Simulation summary

BEEF-vdW gives CSi (space group P-6m2, No. 187) (at p = 1 GPa) an atomic volume of 14.3 Å^3/atom. As measured, CSi (R3m) at ambient pressure has a volume of 10.33 Å³/atom (diffraction).